DFT results

Task: estimate the r2SCANh result for S₃₂Ti₁₅Y (R3̄m).
Answer: mass per unit volume 3.15 g/cm^3 and energy relative to competing phases 46 meV/atom

Q: What does r2SCAN give for As₃Ca₅ClO₁₂ (P6₃)?
A: The net magnetization is 0.00 μB per atom.

Task: estimate the r2SCAN result for the (001) face of CoZr₃ (Cmcm).
Answer: surface energy γ 1.83 J/m2

Q: What does optB86b-vdW give for AgBr₃Hg (Cmc2₁)?
A: The average volume per atom is 29.5 Å³/atom.

Task: estimate the r2SCAN result for the (112̄1) face of InLaPt (P6̄2m).
Answer: H adsorption energy (r2SCAN) -0.46 eV, O adsorption energy (r2SCAN) -2.03 eV and difference in adsorption energies (H minus O) at the r²SCAN level 1.58 eV

Task: estimate the r2SCANh result for MoN₂ (P6̄m2).
Answer: calculated minimum vertical gap between the valence and conduction bands 1.77 eV, mass per unit volume 7.34 g/cm^3 and energy relative to competing phases 42 meV/atom

Q: What does r2SCAN+rVV10 give for Hf₃NZr (P2/m)?
A: The average volume per atom is 18.5 Å³/atom.

When MoSi2 (I4/mmm) is measured, the Young's modulus is 440 GPa (at room temperature). When MoSi2 (tetragonal, I4/mmm) is measured, the shear modulus is 164.8 GPa (about 95% dense, 5.991 g/cc).
Q: What does r2SCAN give for beta-MoSi₂ (P6₂22)?
A: The shear modulus μ is 165 GPa and the Young's modulus is 397 GPa.

Task: estimate the the study of a defect (r2SCAN, against HSE06's band edges) result for Feᵢ in AgCuGa₂O₄ (P6̄m2).
Answer: mid-gap defect formation energy in the most favourable chemical-potential limit 4.29 eV and interstitial formation energy at mid-gap (elemental reference) 2.23 eV

Q: What does DD-RSH-CAM give for CCaO₃ (P1̄)?
A: The calculated VBM–CBM gap is 9.79 eV.

Q: What does PBEsol give for the (100) face of Ge₂MgY₂ (P4/mbm)?
A: The work function φ is 3.86 eV.

Task: estimate the r2SCAN+U result for Al7W8MoO32 (Cm).
Answer: K0 227 GPa

Q: What does r2SCAN give for the (11̄0) face of BGa₇Gd₈O₂₄ (P1̄) (remark: perhaps lowered by a distortion)?
A: The surface energy γ is 1.04 J/m2.

Task: estimate the r2SCAN+U result for NaV4O9 (Pc).
Answer: average volume per atom 12.0 Å³/atom

Q: What does r2SCAN+rVV10 give for GaS₂Te₃Y₆ (C2/m)?
A: The shear modulus μ is 45 GPa and the Young's modulus is 113 GPa.

Task: estimate the r2SCAN+rVV10 result for the (001) face of HfN₂Ta (P4/mmm).
Answer: surface energy γ 1.85 J/m2

Q: What does the study of a defect (r2SCAN, against HSE06's band edges) give for Si_Se in Cu₂MgSSe₃Si (Cm)?
A: The mid-gap defect formation energy in the most favourable chemical-potential limit is 2.94 eV.

Task: estimate the r2SCAN result for the (211) face of cubic perovskite BaNbO₃.
Answer: surface energy γ 1.49 J/m2

Task: estimate the r2SCAN result for the (101) face of Cu₂HgSe₂SnTe₂ (C2) (remark: on (101), next to Se and Sn).
Answer: Ea(H₂(g) dissociative adsorption, r2SCAN) 0.955 eV, r²SCAN transition state energy for dissociative chemisorption of H₂ 0.96 eV and dissociative chemisorption energy of H₂ with fragments on neighbouring sites at the r²SCAN level 0.12 eV

Task: estimate the r2SCAN+rVV10 result for In₇Te₁₀ (R32) (remark: with most of the surface rearranged).
Answer: degree of elongation of the equilibrium particle shape 1.65, equilibrium morphology flatness 1, mean surface energy of the equilibrium morphology 0.37 J/m2 and E_f of a 5 nm nanoparticle -0.314 eV atom⁻¹

Task: estimate the r2SCAN+rVV10 result for Znᵢ in luzonite-type As₄GaIn₃ (P4̄3m).
Answer: Zn binding energy (one added atom) -1.95 eV, voltage on addition of one Zn atom -0.97 V, lattice volume expansion due to a single zinc interstitial 19.1 Å³ and net cell magnetic moment change ΔM for one added Zn atom 0.00 μ_B

Q: What does HSE06 give for Al₃O₆Y (C2/c)?
A: The calculated VBM–CBM gap is 6.25 eV.

In the lab, the (110) surface of Ta (Im-3m) shows a work function of 4.74 eV (single crystal, (110) face, value recommended in a review of measurements).
Task: estimate the r2SCAN result for the (110) surface of Ta (Im-3m).
Answer: work function φ 4.85 eV

Experiment gives BaCdSb2 (SrZnBi2 type, I4/mmm) a density of 6.56 g/cm³ (single crystal, X-ray density, X-ray diffraction).
Q: What does r2SCAN+rVV10 give for BaCdSb₂ (Pnma)?
A: The mass per unit volume is 6.36 g/cm^3, the energy relative to competing phases is -10 meV/atom, the cohesive energy is 3.05 eV atom⁻¹ and the density of states at the Fermi energy is 0.03 per eV per atom.